DFT results

GGA-PBE gives ordered KCl0.5Br0.5 (R-3m) a volume per atom of 35 A^3/atom.
r²SCAN predicts that a Ni_Li center in LiMnF3 (R-3) (substitution level 1/8) has a unit cell dimension a of 5.275 Å, a c of 13.88 Å, an average distance from the dopant site to its 6 nearest neighbors of 2.161 Å and a relative change in volume per atom of 1.910 %.
GGA-PBEsol gives a N_O center in a sheet of MgTiO3 (substitution level 1/18) (remark: doubtful) a CBM depth below vacuum of 3.8 eV.
DFT-LDA predicts that Ge5SiAsP5 (Cm) has an orientationally averaged effective hole mass (harmonic average) of 0.270 mₑ.
GGA-PBE predicts that AlIn2Ga2P3As2 (Cm) has a ΔHf of -0.3 eV per atom.
PBE0@PBE predicts that the PbCa2F6 (10-10) surface (P-3m1) (6.8 Å thin film) has a CBM depth below vacuum of 1.5 eV.
PET-OMAD-S (machine-learned potential) gives the HfTaC2 (11-20) surface (R-3m) (9.7 Å thin film) a surface energy σ of 3.7 J m-2.
WC predicts that CdPb (P-6m2) has a theoretical E_gap of 0.0 eV.
HSE predicts that Al substituting for Zn (site 3 of 3) in Zn3In2S6 (P3m1) (1 in 9) (remark: doubtful) has a theoretical maximum gap around the Fermi energy of 0.405 eV, a total spin magnetic moment of the cell of 0.500 μB and a max. atomic spin moment ms of 0.038 μB. As measured, undoped Zn3In2S6 (P3m1) has a band gap of 2.8 eV (optical absorption).
CHGNet 0.3.0 (machine-learned potential) predicts that the zinc blende InP (110) surface (12.6 Å thin film) has a surface energy σ of 0.2 J m-2. When it is measured, the surface energy is 0.86 J/m² ((110) face, fracture surface energy).
HSEsol predicts that an As_Se center (site 2 of 2) in SnSSe (C2) (substitution level 1/8) has a theoretical maximum gap around the Fermi energy of 0.439 eV, a theoretical gap between the highest occupied and lowest unoccupied levels of 0.439 eV, a total spin magnetic moment of the cell of 1 μB and a max. atomic spin moment ms of 0.294 μB. As measured, SnSSe (alloy, P-3m1) has a band gap of 1.59 eV (nanostructure, diffuse reflectance).
r²SCAN predicts that a Ga_Si center (site 1 of 4) in IrPt3Si4 (Pm) (6.25% Ga-doped) has a DOS within ~0.4 eV of EF of 0.203 states/eV per atom.
rVV10 predicts that a V_Se× center (next to 1 Ge and 2 Sn) in SnGe3SSe3 (Pm) (32-atom host supercell, chemical potentials taken from the elemental phases) has a formation enthalpy of 1.9 eV.
SevenNet-0 (machine-learned potential) predicts that the (11-20) surface of CuAl3 (R-3m) (7.1 Å film) has a surface energy σ of 0.8 J m-2.
r²SCAN gives a Ru_Co center in Co3PdSi4 (R3) (substitution level 1/12) (remark: doubtful: it includes the strain energy of another functional's geometry) a substitution energy E_sub of -0.6 eV.
DFT-LDA gives the Co2GaAs (100) surface (P2_1) (9.3 Å thin film) a work function φ of 4.7 eV.
PET-MAD-S 1.6 (machine-learned potential) gives an In_Ga× center in In2Ga2Al3P7 (I-4m2) (28-atom host supercell, chemical potentials taken from the elemental phases) a formation enthalpy of 0.4 eV.
GGA-PBE gives a film with its surfaces parallel to the (10-10) planes of InSc2N3 (slab thickness ca. 11 Å, Miller indices {211} in the underlying cubic lattice, P substitution at the outermost N positions) a theoretical E_gap of 0.0 eV.
HSE06@PBE gives GeSi2O6 (C2) a theoretical maximum gap around the Fermi energy of 6.676 eV and a theoretical gap between the highest occupied and lowest unoccupied levels of 6.676 eV.
DFT-LDA gives the Ge2N2O (010) surface (Cmc2_1) (11.7 Å thin film) (remark: doubtful: it includes the strain energy of another functional's geometry) a surface energy σ of 1.7 J m-2.
r2SCAN+SOC predicts that Th5Bi3 (P63/mcm) (remark: doubtful: it includes the strain energy of another functional's geometry) has a ΔHf of -0.5 eV per atom.
DFT-LDA predicts that a film with its surfaces parallel to the (11-20) planes of LuB2 (with a thickness of about 10 Å) has a work function φ of 3.7 eV.
r2SCAN+rVV10 predicts that a V_Ru× center in orthorhombic RuB2 (supercell of 24 atoms) has a DOS within ~0.4 eV of EF of 0.240 states/eV per atom.
rSCAN gives W2Mo2SSe7 (P3m1) a theoretical maximum gap around the Fermi energy of 0.759 eV and a theoretical gap between the highest occupied and lowest unoccupied levels of 0.759 eV.
DFT-LDA gives the AgCrS2 (11-20) surface (R3m) (7.1 Å thin film) (remark: doubtful: it includes the strain energy of another functional's geometry) a surface energy σ of 0.9 J m-2.
DFT-LDA predicts that a Ge_Si× center (site 3 of 4) in ordered Ge0.3Si0.7 (C2) (supercell of 30 atoms, under germanium-rich conditions) (remark: doubtful: it includes the strain energy of another functional's geometry) has a formation enthalpy of 0.0 eV.
PBE+D3(BJ) predicts that Al6Ga2Te2Se3S3 (P3m1) has a crystal density of 3.743 g/cm3, a mean NN distance of 2.454 Å, a unit cell dimension a of 3.761 Å, a c of 32.22 Å, a mean interatomic distance between gallium and its 4 nearest neighbouring atoms of 2.451 Å and a mean interatomic distance between aluminum and its 4 nearest neighbouring atoms of 2.492 Å.
rigid-ion Morse (force field) predicts that TiSn3O8 (P3m1) has a volume per atom of 27 A^3/atom.
GGA-PBE predicts that the ordered In0.6Ga0.4P (100) surface (I-4m2) (4.1 Å thin film) has an ionization potential (IP) of 5.3 eV.
optB88-vdW gives a Pb_Ag center (11-fold site) in Ag2CuSn (P2_1/m) (doped with 12.5% lead, biaxially strained by -1.2% in the ordered crystal's own (001) plane) a DOS within ~0.4 eV of EF of 0.302 states/eV per atom.
r²SCAN predicts that an O_N center (site 1 of 3) in ordered W0.8Mo0.2N (P-6m2) (substitution level 1/20) has a unit cell dimension a of 2.856 Å, a c of 14.64 Å, an average distance from the dopant site to its 6 nearest neighbors of 2.310 Å and a relative change in volume per atom of 1.080 %.
r²SCAN predicts that a Sb_Si center in YRu2Si2 (I4/mmm) (substitution level 1/10) has a unit cell dimension a of 4.191 Å, a c of 9.670 Å, an average distance from the dopant site to its 5 nearest neighbors of 2.560 Å and a relative change in volume per atom of 2.530 %.